{"formula": "CaAg2CuF8", "sg": "I-4", "case": "on the lattice of BaAg2CuF8", "xc": "GGA-PBEsol", "net moment [μB per atom]": 0.03}
{"formula": "Co2Pt3Ni2", "sg": "R3m", "xc": "r²SCAN", "net moment [μB per atom]": 0.90}
{"formula": "FePdCu2", "sg": "I-4m2, #119", "case": "spin spiral, turn angle 120°", "xc": "GGA-PBEsol", "net moment [μB per atom]": 0.00}
{"formula": "NpNi2Si2", "sg": "I4/mmm", "xc": "GGA-PBEsol", "net moment [μB per atom]": 0.00}
{"formula": "Co5Cu4", "sg": "I4/mmm, #139", "xc": "r²SCAN", "net moment [μB per atom]": 1.04}
{"formula": "HfTiVTe6", "sg": "P3m1", "case": "+1.6% biaxial strain in the (0001) plane, other dimensions held", "xc": "TM", "net moment [μB per atom]": 0.14}
{"formula": "ZrTa2Fe3", "sg": "P4/mmm, #123", "case": "FM state", "xc": "HSE06", "net moment [μB per atom]": 0.65}
{"formula": "MnSeO5", "sg": "C2/c, #15", "xc": "GGA-PBEsol", "net moment [μB per atom]": 0.40}
{"formula": "CdCoOS", "sg": "P4/nmm, #129", "xc": "BLYP", "net moment [μB per atom]": 0.61}
{"formula": "CrSb3Se6S2", "sg": "C2/m, #12", "xc": "mBEEF", "net moment [μB per atom]": 0.18}
{"formula": "CuTaVO6", "sg": "P-1, #2", "case": "P-1 ordering, 33% unlike pairs", "xc": "HSE06", "remark": "not the ground state", "net moment [μB per atom]": 0.11}
{"formula": "YCo5", "sg": "P6/mmm", "case": "-1% uniaxial strain along [11-20]", "xc": "GGA-PBEsol", "net moment [μB per atom]": 1.14, "experimental value": "unstrained YCo5 (P6/mmm): saturation moment per atom = 1.388 μB"}